Simulation summary

When AsBeLi (P4/nmm) is calculated with PET-OMat-S (machine-learned potential), the volume is 14.5 Å³/atom. In the lab, it shows a volume of 14.57 Å³/atom (diffraction).